{"formula": "CdHgBr4", "case": "sheet", "xc": "PBEsol", "conduction band minimum below the vacuum level [eV]": 4.88}
{"formula": "monoclinic hafnium dioxide", "xc": "PBEsol", "electron effective mass [m_0]": 1.26}
{"formula": "monoclinic K₃NiO₃", "sg": "C2/m", "xc": "PBE+U", "cell volume per atom [Å^3/atom]": 18.1}
{"formula": "tetragonal SbO₂Br", "sg": "P4/mmm", "xc": "MACE-MPA-0 (machine-learned potential)", "elastic stiffness constant C44 [GPa]": 19.66, "Poisson's ratio (Voigt–Reuss–Hill average)": 0.240, "longitudinal wave speed c_L in a polycrystal [km/s]": 5.480, "polycrystalline shear wave velocity [km/s]": 3.206, "Debye temperature (elastic) [K]": 384.5}
{"formula": "orthorhombic Si₅CGe₄", "sg": "Imm2", "xc": "GFN1-xTB (tight binding)", "softest optical mode frequency at q = 0 (negative if unstable) [cm^-1]": 74.20}
{"formula": "hexagonal GST-147", "case": "under biaxial strain of +2% in the (0001) plane", "xc": "LDA", "remark": "doubtful: the gap is so narrow that the bands may be crossed or inverted", "computed smallest direct gap [eV]": 0.059}
{"formula": "cubic manganese metal", "sg": "Fm3̄m", "xc": "LDA", "cell volume per atom [Å^3/atom]": 10.1, "expt.": "Mn (I-43m): volume 12.21 Å³/atom (298 K, diffraction)"}
{"formula": "rock salt zinc(II) oxide", "case": "under biaxial strain of -3% in the (110) plane", "xc": "HSE06@PBE", "computed E_g [eV]": 2.49, "expt.": "unstrained ZnO (hexagonal, P63mc): band gap 3.3 eV"}